Simulation summary

1. Sc2ZnGeN4 [I-4], +0.8% biaxial strain in the (110) plane: MACE-MPA-0 (machine-learned potential) V/N 13.3 Å³/atom
2. AuPd₃ [#25]: optB88-vdW V/N 16.0 Å³/atom
3. Se₂SnTe₂Zn₂ [#3], under an applied pressure of 6 GPa: HSE06 V/N 25.7 Å³/atom
4. CuIrZr₄ [#65]: r2SCAN V/N 19.3 Å³/atom
5. ordered In₀.₅Ga₀.₅As₀.₅Sb₀.₅ [#99], -0.75% (001) biaxial strain: r2SCAN+SOC V/N 25.7 Å³/atom
6. AuIr₅ [#123]: PBEsol V/N 14.5 Å³/atom
7. ordered PbS₀.₆Se₀.₄ [#166], -4.5% [0001] uniaxial strain: HSE06 V/N 27.3 Å³/atom
8. Al₃Co [#123]: PBEsol V/N 13.9 Å³/atom
9. Mg2CdZnO4 [Cm]: r2SCAN V/N 12.8 Å³/atom
10. Ba₃Cl₂IP₃Sr₃ [#8], -2.4% (001) biaxial strain: PBEsol V/N 32.2 Å³/atom
11. I₄In₂Sr [#12]: AM05 V/N 44.6 Å³/atom
12. GePdTi [#216], -0.75% (110) biaxial strain: r2SCAN V/N 17.2 Å³/atom [expt.: unstrained GePdTi (P-62m): volume = 15.52 Å³/atom (293 K, diffraction)]